First-principles data

HSE06 run on Zr3C2 (P4/mbm) (remark: without LO-TO splitting) finished: ω_max(Γ) = 550 1/cm
AM05 run on cubic SnTiO3 (Pm-3m), started as Pm-3m finished: average volume per atom = 12.0 A^3/atom
PBEsol run on TiZr3Pt4 (Pmmm) finished: N(E) within ~0.2 eV of EF = 1.003 states/eV per atom
r²SCAN+rVV10 run on ordered FeS0.25Te0.75 (P4mm), +1.5% isotropic strain within the (001) plane finished: net magnetic moment μ = 1.44 μB per atom
r2SCAN run on Sc3S (R-3c) finished: calculated density = 3.068 g/cm^3, average nearest-neighbor distance = 2.497 Å, a-axis length = 6.066 Å, c-axis lattice parameter = 17.01 Å, average of the 6 shortest interatomic distances from the S site = 2.497 Å
TM run on PdZr3 (Pm-3n) finished: calculated energy gap = 0.00 eV
TPSS run on ZrWCrC (P-6m2) finished: N(E) within ~0.2 eV of EF = 1.028 states/eV per atom
HSE06 run on AuSi (P63/mmc) finished: formation energy from the elements = 0.24 eV/atom
PBEsol+SOC run on CuUP2 (I4/mmm), under biaxial strain of +4.5% in the (001) plane, other dimensions fixed (remark: doubtful) finished: net magnetic moment μ = 0.31 μB per atom [experimental value: CuUP2 (I4/mmm): net moment = 0.245 μB/atom (by magnetic measurements, on a single crystal)]
HSE06 run on rorisite (CaFCl) (P4/nmm) finished: a-axis length = 3.881 Å, c-axis lattice parameter = 6.929 Å, calculated density = 3.007 g/cm^3, average nearest-neighbor distance = 2.557 Å, shortest center-to-vertex distance in the Cl coordination polyhedron = 2.963 Å, longest Cl bond length in the first coordination shell = 3.415 Å [experimental value: a = 3.9 Å (PbFCl type)]
HSE06 run on Mn4Ir3PtSn4 (P-43m), spins tetrahedral finished: net magnetic moment μ = 0.00 μB per atom
r2SCAN run on Ni9Co2As (P4/mmm) finished: N(E) within ~0.4 eV of EF = 0.967 states/eV per atom, spin polarisation near the Fermi level = -65.99 %, largest atomic spin magnetic moment = 2.021 Bohr magnetons
CHGNet 0.3.0+D3(BJ) (machine-learned potential) run on Nb5LaK2O15 (P4/mbm), -1.2% isotropic strain within the (001) plane finished: elastic strain energy = 3.882 meV/atom, ⟨σ∥⟩ (tension positive) = -3.830 GPa
mTASK run on Pd10Au2SeS (I4/mmm), +1% uniaxial strain along [001] finished: N(E) within ~0.4 eV of EF = 0.568 states/eV per atom
OFR2 run on C10H10Cl2CdN6O2 (P-1), at 3 GPa finished: calculated energy gap = 2.30 eV
vdW-DF2 run on Pd3Si4 (R-3m) (remark: doubtful: it relaxed to a cell whose proportions differ from the given one's by over 8%) finished: average volume per atom = 17.7 A^3/atom
LDA+SOC run on Bi4CuPd3Sr2 (P-4m2) (remark: doubtful: it includes the strain energy of another functional's geometry) finished: formation energy from the elements = -0.48 eV/atom
PBEsol run on CdSO4 (cadmium sulphate) (C2/c) finished: average volume per atom = 13.8 A^3/atom [experimental value: CdSO4 (Pmn21): volume = 12.12 Å³/atom (diffraction)]
PBEsol run on TiTaFeCo (F-43m), -1% biaxial strain in the (001) plane finished: average volume per atom = 13.1 A^3/atom
LDA run on CsSrSb (P63/mmc) finished: compression modulus = 29 GPa
r²SCAN+D4 run on C18H14N2S4 (P21/c), +0.5% isotropic strain within the (100) plane finished: average volume per atom = 11.1 A^3/atom [experimental value: unstrained C18H14N2S4 (P21/c): volume = 11.28 Å³/atom (295 K, diffraction)]
r2SCAN run on MgVF6 (C2/m), C2/m order with 100% unlike pairs finished: largest atomic spin magnetic moment = 0.841 Bohr magnetons
PET-OMAD-S+D3(BJ) (machine-learned potential) run on Sr3Ca3As4Bi2 (P-62m) finished: average volume per atom = 29.0 A^3/atom
LDA run on BiNi2GaO6 (R3) finished: average volume per atom = 10.1 A^3/atom